DFT results

compound, space group, case, method, enthalpy of formation [eV/atom], lab value
PdRh2Nb4Te12, No. 12, -, r²SCAN+rVV10, -0.54, -
rock-salt InTe, -, -, r²SCAN+rVV10, -0.39, "InTe (I4/mcm): formation enthalpy -71.2 kJ/mol (298.15 K, direct synthesis in a calorimetric bomb)"
Sm3Au3Bi4, No. 220, -, HSE06+D3, -0.91, -
Ni3Ir, No. 62, -, DFT (r2SCAN), 0.00, -
RhAsTe, No. 198, -, r²SCAN+rVV10, -0.57, -
Ti2Ge3Si, C2221, -, DFT (r2SCAN), -0.41, -
Gd3RuO7, No. 36, -, DFT (r2SCAN), -2.96, -
CaMgGa3, I-4m2, no spin, r²SCAN+rVV10, -0.44, -
thortveitite-type Y2Si2O7, -, -, DFT (r2SCAN), -3.50, -
PbZrO4, No. 13, -, r²SCAN+rVV10, -2.37, -
Ag2HgSnTe2Se2, No. 1, treated as non-magnetic, r²SCAN+rVV10, -0.20, -
ZnBe3Se4, No. 215, -, r²SCAN+rVV10, -0.89, -
Hf2Ni12P7, No. 174, -, DFT (r2SCAN), -0.74, -
Mg3Au2Sn, No. 164, -, DFT (r2SCAN), -0.40, -
In2Ga4O9, No. 165, -, r²SCAN+rVV10, -2.03, -
ScTe, No. 225, -, DFT (r2SCAN), -1.26, -